{"formula": "TiRuGa", "sg": "Imma", "case": "on the lattice of ScRuGa", "xc": "optB88-vdW", "mean density of states in a window of roughly ±0.2 eV centred on E_F [states/eV per atom]": 1.194}
{"formula": "strontium hexafluoroplumbate", "sg": "#148", "xc": "DFT-PBEsol", "remark": "doubtful: two programs disagree under PBEsol", "static relative permittivity": 18.0}
{"formula": "VRuPdAu", "sg": "#47", "xc": "PET-OMat-S (machine-learned potential)", "enthalpy of formation [eV per atom]": -0.03}
{"formula": "Ti2PtLiIn2", "sg": "#187", "case": "at the lattice parameters of Ti2PtPdIn2", "xc": "rSCAN", "mean density of states in a window of roughly ±0.2 eV centred on E_F [states/eV per atom]": 0.766}
{"formula": "Zn3Se2Te", "sg": "#21", "xc": "DFT-r2SCAN", "calculated direct band gap [eV]": 0.664}
{"formula": "RuNiAgAl2", "sg": "#107", "case": "+1.5% equibiaxial strain in (001)", "xc": "r2SCAN+rVV10", "E_strain [meV per atom]": 4.780, "direction-averaged in-plane stress σ_ip (positive for tension) [GPa]": 3.770}
{"formula": "ordered In0.75Ga0.25P0.5Sb0.5", "sg": "#160", "case": "+2.4% equibiaxial strain in (0001)", "xc": "DFT-PBEsol", "lowest q = 0 optical phonon frequency ν_opt (minus sign if imaginary) [cm-1]": 30.45}
{"formula": "ErTeF", "sg": "#129", "xc": "PBEsol+U", "magnetic moment per atom [μB/atom]": 0.76}
{"formula": "silicon monotelluride", "sg": "#36", "case": "-3% biaxial strain in (010), no Poisson relaxation", "xc": "PET-OMAD-S+D3(BJ) (machine-learned potential)", "remark": "doubtful: it relaxed to a cell whose proportions differ from the given one's by over 8%", "E_strain [meV per atom]": 13.30, "direction-averaged in-plane stress σ_ip (positive for tension) [GPa]": -2.998}
{"formula": "Sc5Co4Ni", "sg": "P4/mmm", "case": "+2.4% uniaxial strain along [100], other dimensions held", "xc": "HISS", "magnetic moment per atom [μB/atom]": 0.18}
{"formula": "In3SbSe2", "sg": "#69", "xc": "HISS+SOC", "calculated E_gap [eV]": 0.00}
{"formula": "Sn3Se4Te2", "sg": "#156", "xc": "rVV10", "remark": "without LO-TO splitting", "highest optical phonon frequency at Γ [cm-1]": 205}
{"formula": "Nb2Ag", "sg": "#12", "xc": "DFT-HSE06", "volume per atom [A^3/atom]": 17.6}
{"formula": "Si5Se7", "sg": "#12", "xc": "DFT-PBEsol", "remark": "without LO-TO splitting", "highest optical phonon frequency at Γ [cm-1]": 370}
{"formula": "K2InBiI6", "sg": "R-3", "xc": "DFT-PBEsol", "C33 [GPa]": 15.69, "C44 [GPa]": 7.74, "polycrystalline Poisson's ratio ν (Hill average)": 0.349, "v_L (polycrystal) [km/s]": 2.132, "shear sound speed (polycrystalline) [km/s]": 1.026, "Debye temperature from elastic wave velocities [K]": 96.24}
{"formula": "CsNaCdS2", "sg": "I-4m2", "xc": "DFT-PBEsol", "remark": "without LO-TO splitting", "highest optical phonon frequency at Γ [cm-1]": 289}
{"formula": "KAuS2", "sg": "P4/mbm", "xc": "DFT-PBEsol", "enthalpy of formation [eV per atom]": -0.60}
{"formula": "Ta2NiIrPt2Zn2", "sg": "#21", "case": "-1.6% equibiaxial strain in (001)", "xc": "SOGGA", "calculated E_gap [eV]": 0.00}
{"formula": "KAlGeO4", "sg": "I-4", "xc": "DFT-PBEsol", "enthalpy of formation [eV per atom]": -2.27}
{"formula": "ordered MoSi0.75Ge0.25", "sg": "#12", "xc": "DFT-r2SCAN", "ρ_calc [g cm⁻³]": 7.570, "nearest-neighbor distance averaged over all atoms [angstrom]": 2.506, "cell length a [angstrom]": 11.83, "cell parameter along the b axis [angstrom]": 6.601, "cell length c [angstrom]": 3.153, "lattice angle β of the conventional cell [°]": 105.4}
{"formula": "nickel monosilicide", "sg": "#129", "case": "at the lattice parameters of PdSi", "observed": "unstrained NiSi (Pnma): band gap 0 eV (a metal, no gap)", "xc": "HSEsol+SOC", "calculated E_gap [eV]": 0.00}
{"formula": "LiBa2SbO", "sg": "#123", "xc": "MACE-MPA-0 (machine-learned potential)", "remark": "without LO-TO splitting", "highest optical phonon frequency at Γ [cm-1]": 244}
{"formula": "Al6P5As", "sg": "#21", "case": "uniaxial strain ε = +0.8% along [010]", "xc": "DFT-r2SCAN", "volume per atom [A^3/atom]": 20.9}
{"formula": "LaAgMgAl4", "sg": "P4/mmm", "xc": "DFT-r2SCAN", "enthalpy of formation [eV per atom]": -0.16}